DFT results

Task: estimate the DD-RSH-CAM result for a neutral Fe interstitial in Na4FeO3 in Cc (48-atom cell) (remark: doubtful).
Answer: computed widest gap in the density of states around EF 0.915 eV

Q: What does r²SCANh give for Ge at the O position (site 7 of 9) in Ba2V3O9 in P21, No. 4 (1/18 substitution) (remark: doubtful)?
A: The computed widest gap in the density of states around EF is 1.371 eV, the computed energy separation between the highest filled and lowest empty states is 1.255 eV, the net magnetic moment of the simulation cell (spin only) is 2 Bohr magnetons and the largest atomic spin magnetic moment is 1.690 Bohr magnetons.

Q: What does sX-LDA give for K2MgC2O6 in R-3m, No. 166?
A: The computed widest gap in the density of states around EF is 6.225 eV and the computed energy separation between the highest filled and lowest empty states is 6.225 eV.

Q: What does HSE06+D3(BJ) give for Hf3TiSe8 in P-3m1, No. 164?
A: The computed widest gap in the density of states around EF is 0.695 eV and the computed energy separation between the highest filled and lowest empty states is 0.695 eV.

Q: What does DFT (r2SCAN) give for rhombohedral perovskite LaAlO3?
A: The computed widest gap in the density of states around EF is 4.559 eV and the computed energy separation between the highest filled and lowest empty states is 4.559 eV.
Experiment gives it a band gap of 5.6 eV (single crystal, optical measurement).

Task: estimate the r²SCANh result for alpha-Sb2Te3.
Answer: computed widest gap in the density of states around EF 0.554 eV and computed energy separation between the highest filled and lowest empty states 0.554 eV
Measurements on it find a band gap of 0.28 eV.

Q: What does B1WC give for a neutral F vacancy defect (site 1 of 3) in BaTiF5 in C2/c, No. 15 (42-site supercell)?
A: The computed widest gap in the density of states around EF is 4.770 eV, the computed energy separation between the highest filled and lowest empty states is 1.904 eV, the net magnetic moment of the simulation cell (spin only) is 7 Bohr magnetons and the largest atomic spin magnetic moment is 1.082 Bohr magnetons.

Q: What does hybrid DFT (HSE06) give for Pb substituting for In (next to 3 As and 1 Sb) in In2Al6AsSb7 in P3m1 (1 in 6) (remark: doubtful: the moment doesn't fit the electron count, so bands are partly filled on this k-mesh)?
A: The computed widest gap in the density of states around EF is 0.536 eV, the computed energy separation between the highest filled and lowest empty states is 0.000 eV, the net magnetic moment of the simulation cell (spin only) is 0.500 Bohr magnetons and the largest atomic spin magnetic moment is 0.058 Bohr magnetons.